Q: What does MACE-MPA-0 (machine-learned potential) give for ordered AlP0.5As0.375Sb0.125 in P3m1?
A: The heat of formation is -0.49 eV per atom.

Task: estimate the mBEEF result for FeAg12In3 in P4/mmm.
Answer: calculated band-gap energy 0.00 eV

Q: What does r²SCAN give for WAlSe4 in C2/m?
A: The cell volume per atom is 21.8 Å^3/atom.

Task: estimate the BEEF-vdW result for Zr8Mo in I4/mmm.
Answer: electronic density of states near the Fermi level (within about 0.2 eV) 1.644 states/eV per atom

Q: What does MACE-MPA-0 (machine-learned potential) give for Pd2Pt2Al in I4/mmm (uniaxial strain ε = +1% along [100])?
A: The cell volume per atom is 15.0 Å^3/atom.

Task: estimate the r²SCAN result for Cd4OS3 in Pmn2_1 (uniaxial strain ε = +3% along [100]).
Answer: electron effective mass 0.14 m₀

Task: estimate the SevenNet-0 (machine-learned potential) result for Ti2CoSi2 in P4/mbm (remark: without LO-TO splitting).
Answer: highest optical phonon frequency at Γ 431 cm-1

Q: What does PET-MAD-S 1.6 (machine-learned potential) give for CaMgPH in R-3m (+2% biaxial strain in the (0001) plane, other dimensions held)?
A: The energy relative to the unstrained structure is 6.248 meV per atom and the mean biaxial stress (tension positive) is 2.591 GPa.

Task: estimate the r²SCAN result for ScAuTe2 in R-3m (on the lattice of ScInTe2).
Answer: mean nearest-neighbour distance 3.102 Å and average distance from the Au site to its 6 nearest neighbors 3.254 Å

Q: What does GGA-PBEsol give for AgAlO2 in R-3m (in the AgGaO2 lattice)?
A: The single-crystal elastic constant C33 is 369.3 GPa, the single-crystal elastic constant C44 is 28.82 GPa, the ν_H is 0.279, the longitudinal wave velocity of the polycrystalline aggregate is 5.809 km s⁻¹, the transverse sound velocity v_t of the polycrystalline aggregate is 3.215 km s⁻¹ and the Debye temperature Θ_D from the average sound velocity is 466.7 K.

Task: estimate the HSE result for La8P4Se2S in C2/m (uniaxial strain ε = -1.6% along [010]).
Answer: cell volume per atom 28.6 Å^3/atom

Task: estimate the LDA result for NiAl2 in Fm-3m (in the NiSi2 lattice).
Answer: lowest Γ-point phonon frequency excluding acoustic modes (imaginary reported as negative) 349.6 cm-1

Task: estimate the B1WC result for AgAlSiTe4 in I-4.
Answer: calculated band-gap energy 1.85 eV

Task: estimate the r2SCAN+SOC result for CeIrAl4Ga2 in P4/mmm (+6.75% shear strain between [110] and [001]).
Answer: electronic density of states near the Fermi level (within about 0.2 eV) 0.852 states/eV per atom

Task: estimate the r2SCAN+rVV10 result for Si6C5Sn in P3m1 (P = 1 GPa).
Answer: relative volume change -1.221 %

Task: estimate the GGA-PBEsol result for SrPb2Te3 in P-3m1.
Answer: electron effective mass 0.16 m₀

Task: estimate the r²SCAN result for Mg2AuAlTe4 in I-42m.
Answer: Debye temperature Θ_D from the average sound velocity 188.0 K

Task: estimate the r²SCAN result for Ta2Nb4FeIr in Pm (in the Ta2V4FeIr lattice).
Answer: electronic density of states near the Fermi level (within about 0.2 eV) 0.585 states/eV per atom

Task: estimate the GGA-PBEsol result for K2CdCl2Br2 in I4/mmm (remark: doubtful).
Answer: harmonic average of the effective mass of holes over crystal directions 1.539 m₀

Q: What does MACE-MPA-0 (machine-learned potential) give for Ta2IrAl3 in P6_3/mmc?
A: The lowest Γ-point phonon frequency excluding acoustic modes (imaginary reported as negative) is 71.04 cm-1.

Task: estimate the mBEEF result for Zr2NiPd in Pmc21.
Answer: electronic density of states near the Fermi level (within about 0.2 eV) 0.812 states/eV per atom

Q: What does GGA-PBEsol give for ZrNbCAs in P-3m1 (+1.2% biaxial strain in the (10-10) plane)?
A: The cell volume per atom is 15.1 Å^3/atom.

Q: What does GGA-PBEsol give for Ti4NbW3Cu4 in P-1 (P = 10 GPa)?
A: The electronic density of states near the Fermi level (within about 0.4 eV) is 0.631 states/eV per atom.

Task: estimate the r²SCAN result for HfTi2NiSi4 in Pm.
Answer: cell parameter a 5.061 Å, unit cell dimension b 3.682 Å, lattice parameter c 6.307 Å, ρ_calc 6.335 g cm⁻³, mean nearest-neighbour distance 2.443 Å and β (conventional cell) 96.78 °

Q: What does GGA-PBEsol give for SrVAlS4 in P4/nbm?
A: The cell volume per atom is 22.9 Å^3/atom.

Task: estimate the GGA-PBEsol result for Bi2Se3 in P31c (+1% (10-10) biaxial strain).
Answer: calculated band-gap energy 0.26 eV
Experiment gives unstrained Bi2Se3 (tetradymite, R-3m) a band gap of 0.27 eV (298 K).

Task: estimate the r²SCAN result for MgY2Ni4Si3 in P-4m2 (+1.5% (110) biaxial strain).
Answer: cell volume per atom 15.6 Å^3/atom

Q: What does r2SCAN+D3(BJ) give for Cs2PoI6 in Fm-3m (+4.5% (110) biaxial strain)?
A: The cell volume per atom is 49.4 Å^3/atom.
In the lab, unstrained Cs2PoI6 (Fm-3m) shows a volume of 45.52 Å³/atom (diffraction).

Task: estimate the GGA-PBEsol result for TiNb3Co7Ni in R3m.
Answer: heat of formation -0.24 eV per atom

Q: What does MS-B86bl give for Mn2FeNi9 in P-3m1?
A: The electronic density of states near the Fermi level (within about 0.4 eV) is 0.564 states/eV per atom, the spin polarization P close to the Fermi level is -25.69 % and the largest local magnetic moment (spin contribution) is 3.538 Bohr magnetons.

Task: estimate the r2SCAN+D3(BJ) result for TiS2 in Pa-3.
Answer: compression modulus 115 GPa
Experimentally, TiS2 (P-3m1) has a bulk modulus of 45.9 GPa (by x-ray diffraction under pressure).

Task: estimate the r2SCAN+rVV10 result for ScGeSbSe4 in R3m (+1.6% (0001) biaxial strain).
Answer: energy relative to the unstrained structure 3.850 meV per atom and mean biaxial stress (tension positive) 1.522 GPa